WSe2 (tungsten(IV) selenide) (P-6m2, hexagonal), pressurized to 8 GPa
functional: GFN1-xTB (tight binding)
remark: doubtful
directional harmonic mean hole mass ⟨1/mh*⟩⁻¹: 0.634 m0
experiment: WSe2 (monolayer, P63/mmc): hole mass = 0.45 m_e (monolayer, temperature dependence of Shubnikov-de Haas oscillation amplitude)

NaYCo4O8 (F-43m), -2% biaxial strain in the (001) plane
functional: r2SCAN meta-GGA
E_strain: 2.530 meV per atom
mean in-plane normal stress in the tension-positive convention: -1.906 GPa

Fe-Ni compound Fe3Ni4 (R3, rhombohedral)
functional: HSE06 hybrid DFT
theoretical VBM–CBM gap: 0.00 eV

InGa2AlSb4 (I-4)
functional: DFT-LDA
conduction-band effective mass: 0.03 m0

stannite-type Cu2CdSiTe4
functional: DFT (PBEsol)
V/N: 27.4 A^3/atom

indium aluminum phosphide (InAlP2) (P-4m2, tetragonal)
functional: HSE06@PBE
theoretical smallest direct gap: 2.484 eV
experiment: Al0.5In0.5P (alloy, F-43m): smallest direct gap = 2.69 eV (film, 5 K)

ScAgNiGa (P-6m2)
functional: r2SCAN meta-GGA
V/N: 16.4 A^3/atom

calcium lanthanum selenide (Ca3LaSe4) (Cmmm, orthorhombic), uniaxially strained by -1.5% along [010]
functional: r2SCAN meta-GGA
average DOS within approximately ±0.2 eV of the Fermi level: 0.272 states/eV per atom
E_strain: 2.563 meV per atom
uniaxial stress (tension positive): -2.030 GPa